Computed values

With MACE-MPA-0 (machine-learned potential), we obtain for Au1 Nb1 Rh1 (I4mm) (remark: without LO-TO splitting) an ω_max(Γ) of 175 cm⁻¹. Calculations on ordered Zn₀.₅Hg₀.₅S₀.₂₅Se₀.₇₅ (R3m) with Stillinger-Weber (force field) (remark: without LO-TO splitting) yield an ω_max(Γ) of 420 cm⁻¹. Calculations on NbAg2 (Immm) with HISS (remark: without LO-TO splitting) yield an ω_max(Γ) of 177 cm⁻¹. With PET-OMAD-S+D3(BJ) (machine-learned potential), we obtain for F4 O2 Os1 (P6₁) ((0001) plane strained biaxially by +1.5%) (remark: without LO-TO splitting) an ω_max(Γ) of 1006 cm⁻¹. Calculations on Cs2 F6 Ru1 (P-3m1) with BLYP (remark: without LO-TO splitting) yield an ω_max(Γ) of 537 cm⁻¹. Calculations on Ru2RhAgAl6 (Amm2) with PET-OMat-S (machine-learned potential) (remark: without LO-TO splitting) yield an ω_max(Γ) of 403 cm⁻¹. Calculations on Cl6 Cs1 I1 (R-3) with PET-MAD-S 1.6 (machine-learned potential) (remark: without LO-TO splitting) yield an ω_max(Γ) of 275 cm⁻¹. With BEEF-vdW, we obtain for H6 Na1 Pb1 Rh1 (F-43m) (remark: without LO-TO splitting) an ω_max(Γ) of 1799 cm⁻¹. Calculations on Bi1 Cu1 In1 Ni3 (P-6m2) with HSE06 (remark: without LO-TO splitting) yield an ω_max(Γ) of 216 cm⁻¹. With Stillinger-Weber (force field), we obtain for ordered Hg₀.₅Cd₀.₅S₀.₅Se₀.₅ (Cm) (remark: without LO-TO splitting) an ω_max(Γ) of 357 cm⁻¹. Calculations on As1 Ir1 Te1 (Pca2₁) with PET-MAD-S 1.6 (machine-learned potential) (remark: without LO-TO splitting) yield an ω_max(Γ) of 246 cm⁻¹. Calculations on Cs3SO4H (P-43m) with SevenNet-l3i5 (machine-learned potential) (remark: without LO-TO splitting) yield an ω_max(Γ) of 1006 cm⁻¹. With PET-OMat-S (machine-learned potential), we obtain for Al4 Co1 Mn1 O8 (F-43m) (remark: not the ground state; without LO-TO splitting) an ω_max(Γ) of 756 cm⁻¹. With PET-OMat-S (machine-learned potential), we obtain for C4 Hf1 Si1 Ta2 (P3m1) (remark: without LO-TO splitting) an ω_max(Γ) of 714 cm⁻¹. With HSE06+D3, we obtain for C1 S2 (Cmce) (remark: without LO-TO splitting) an ω_max(Γ) of 1593 cm⁻¹. As measured, it has a highest zone-centre phonon of 1530 cm⁻¹ (ATR infrared). Calculations on ordered Hg₀.₂₅Zn₀.₇₅Se₀.₁₂₅S₀.₁₂₅Te₀.₇₅ (Cm) with Stillinger-Weber (force field) (remark: without LO-TO splitting) yield an ω_max(Γ) of 395 cm⁻¹.